Computed values

## Cu2 Hg1 S2 Sn1 Te2 in C2, monoclinic
r2SCAN+rVV10 results
remark: without LO-TO splitting
highest optical phonon frequency at Γ: 314 cm⁻¹

## La6Mg23P (lanthanum magnesium phosphide) in Fm-3m, cubic
r²SCAN results
remark: without LO-TO splitting
highest optical phonon frequency at Γ: 296 cm⁻¹

## PrBi2O4Cl in P4/mmm
r²SCAN results
remark: without LO-TO splitting
highest optical phonon frequency at Γ: 525 cm⁻¹

## TiV2O6 (titanium vanadium oxide) in C2/m, monoclinic
r2SCAN+U results
remark: has imaginary modes; without LO-TO splitting
highest optical phonon frequency at Γ: 964 cm⁻¹

## Cu3Ti2Ta2O12 (copper titanium tantalum oxide) in C2/m, monoclinic
r²SCAN results
remark: has imaginary modes; without LO-TO splitting
highest optical phonon frequency at Γ: 840 cm⁻¹

## RbHf2Br9 (rubidium hafnium bromide) in P2/c, monoclinic
r2SCAN+rVV10 results
remark: without LO-TO splitting
highest optical phonon frequency at Γ: 244 cm⁻¹

## SrBiF5 (strontium bismuth fluoride) in C2/c, monoclinic
r²SCAN results
remark: has imaginary modes; without LO-TO splitting
highest optical phonon frequency at Γ: 426 cm⁻¹

## SnGe2Si in I-42d
r²SCAN results
remark: without LO-TO splitting
highest optical phonon frequency at Γ: 391 cm⁻¹

## BaCa2Y6O12 (barium calcium yttrium oxide) in P-6, hexagonal
r²SCAN results
remark: without LO-TO splitting
highest optical phonon frequency at Γ: 620 cm⁻¹

## β-Zn2V2O7 in C2/m
r²SCAN results
remark: without LO-TO splitting
highest optical phonon frequency at Γ: 924 cm⁻¹

## Al2TiCl8 (aluminum titanium chloride) in C2/c, monoclinic
r2SCAN+U+rVV10 results
remark: without LO-TO splitting
highest optical phonon frequency at Γ: 547 cm⁻¹

## KReF8 (potassium rhenium fluoride) in P4/nmm, tetragonal
r²SCAN results
remark: without LO-TO splitting
highest optical phonon frequency at Γ: 688 cm⁻¹

## Cl7 I1 Nb3 in P3m1, trigonal
r2SCAN+rVV10 results
remark: without LO-TO splitting
highest optical phonon frequency at Γ: 369 cm⁻¹

## SrLaMnO4 (strontium lanthanum manganese oxide) in Cmcm, orthorhombic
r2SCAN+U results
remark: has imaginary modes; without LO-TO splitting
highest optical phonon frequency at Γ: 654 cm⁻¹

## fluorite-type CoSi2 in Fm-3m
r²SCAN results
remark: without LO-TO splitting
highest optical phonon frequency at Γ: 348 cm⁻¹

## TlSbO2 in C2/c
r2SCAN+rVV10 results
remark: without LO-TO splitting
highest optical phonon frequency at Γ: 606 cm⁻¹

## Ti2VO6 in P42/mnm
r2SCAN+U results
remark: has imaginary modes; without LO-TO splitting
highest optical phonon frequency at Γ: 817 cm⁻¹

## Cr4 F11 O1 in C2, monoclinic
r2SCAN+U results
remark: without LO-TO splitting
highest optical phonon frequency at Γ: 650 cm⁻¹

## Ba3Ti2VO9 (barium titanium vanadium oxide) in C2/m, monoclinic
r2SCAN+U results
remark: has imaginary modes; without LO-TO splitting
highest optical phonon frequency at Γ: 742 cm⁻¹

## lithium niobate-type MgTiO3
r²SCAN results
remark: without LO-TO splitting
highest optical phonon frequency at Γ: 797 cm⁻¹
experiment: MgTiO3 (R-3): highest zone-centre phonon 714 cm⁻¹ (powder, 293 K, Raman spectroscopy)

## Sr3GaRhO6 (strontium gallium rhodium oxide) in R-3c, rhombohedral
r²SCAN results
remark: without LO-TO splitting
highest optical phonon frequency at Γ: 626 cm⁻¹

## C15 Laves phase CeIr2
r²SCAN results
remark: has imaginary modes; without LO-TO splitting
highest optical phonon frequency at Γ: 217 cm⁻¹

## LaMn3Rh4O12 (lanthanum manganese rhodium oxide) in Im-3, cubic
r2SCAN+U results
remark: has imaginary modes; without LO-TO splitting
highest optical phonon frequency at Γ: 659 cm⁻¹

## AgHfF5 (silver hafnium fluoride) in Immm, orthorhombic
r²SCAN results
remark: has imaginary modes; without LO-TO splitting
highest optical phonon frequency at Γ: 616 cm⁻¹

## Cs2CdBr4 (cesium cadmium bromide) in Pnma, orthorhombic
r2SCAN+rVV10 results
remark: without LO-TO splitting
highest optical phonon frequency at Γ: 203 cm⁻¹

## F2 H1 Na1 in Pnnm, orthorhombic
r²SCAN results
remark: without LO-TO splitting
highest optical phonon frequency at Γ: 1511 cm⁻¹
experiment: F2 H1 Na1 (R-3m): highest zone-centre phonon 1500 cm⁻¹ (A2u, HF2 asymmetric stretch, broad band, vibrational and neutron spectroscopy)

## Pt2Si in I4/mmm
r²SCAN results
remark: without LO-TO splitting
highest optical phonon frequency at Γ: 333 cm⁻¹

## Ag2 S3 Se1 in Cc, monoclinic
r²SCAN results
remark: without LO-TO splitting
highest optical phonon frequency at Γ: 388 cm⁻¹

## double perovskite Ba2YBiO6 in Fm-3m, cubic
r²SCAN results
remark: has imaginary modes; without LO-TO splitting
highest optical phonon frequency at Γ: 719 cm⁻¹

## KBa4Bi3O (potassium barium bismuth oxide) in I4/mcm, tetragonal
r2SCAN+rVV10 results
remark: without LO-TO splitting
highest optical phonon frequency at Γ: 293 cm⁻¹

## CdSc2S4 (cadmium scandium sulfide) in Fd-3m, cubic
r²SCAN results
remark: without LO-TO splitting
highest optical phonon frequency at Γ: 370 cm⁻¹

## Na2 O7 Se2 in P-1, triclinic
r²SCAN results
remark: without LO-TO splitting
highest optical phonon frequency at Γ: 973 cm⁻¹